Computed values

formula & symmetry & theory & result & measured \\
\hline
CsHg$_2$S$_2$Cl & Pmmn, No. 59 & r2SCAN+rVV10 & calculated least direct gap 3.07 eV; calculated band gap with spin-orbit coupling 3.04 eV & - \\
KFe$_2$S$_2$ & I4/mmm, No. 139 & DFT (r2SCAN) & calculated least direct gap 0.28 eV & - \\
CuGaO$_2$ & Pna2$_1$, No. 33 & GW (G0W0 from r2SCAN) & calculated least direct gap 1.29 eV; quasiparticle weight at valence top 0.58; quasiparticle weight at conduction bottom 0.66; calculated band gap with spin-orbit coupling 1.16 eV; calculated least direct gap with spin-orbit coupling 1.23 eV & band gap = 1.47 eV (powder, diffuse reflectance absorption edge) \\
Cu3PSe4 & I-42m & hybrid DFT (HSE06) & calculated least direct gap 1.01 eV; calculated band gap with spin-orbit coupling 0.88 eV; calculated least direct gap with spin-orbit coupling 0.93 eV & Cu3PSe4 (Pmn21): band gap = 1.35 eV (optical band gap) \\
C$_7$H$_4$O$_3$S & P2$_1$/c, No. 14 & hybrid DFT (HSE06) & calculated least direct gap 4.24 eV; calculated band gap with spin-orbit coupling 4.24 eV & - \\
K3Na2HgF9 & P-3m1 & hybrid DFT (HSE06) & calculated least direct gap 0.81 eV & - \\
Ra$_2$ZrTiO$_6$ & Fm$\bar{3}$m, No. 225 & hybrid DFT (HSE06) & calculated least direct gap 3.84 eV; calculated band gap with spin-orbit coupling 3.68 eV; calculated least direct gap with spin-orbit coupling 3.68 eV & - \\
NaICl$_3$ & C2/m, No. 12 & hybrid DFT (HSE06) & calculated least direct gap 2.05 eV; calculated band gap with spin-orbit coupling 1.83 eV; calculated least direct gap with spin-orbit coupling 1.96 eV & - \\
FrAgF$_4$ & Immm, No. 71 & hybrid DFT (HSE06) & calculated least direct gap 3.90 eV; calculated band gap with spin-orbit coupling 3.66 eV; calculated least direct gap with spin-orbit coupling 3.66 eV & - \\
Ba$_{10}$N$_5$AtBr$_4$ & R$\bar{3}$m, No. 166 & r2SCAN+rVV10 & calculated least direct gap 1.23 eV; calculated band gap with spin-orbit coupling 1.22 eV; calculated least direct gap with spin-orbit coupling 1.22 eV & - \\
NaCdPSe4 & I-4 & r2SCAN+rVV10 & calculated least direct gap 2.53 eV & - \\
Hf2ZrNi4Sb4 & I-42m & DFT (r2SCAN) & calculated least direct gap 1.09 eV; calculated band gap with spin-orbit coupling 0.80 eV & - \\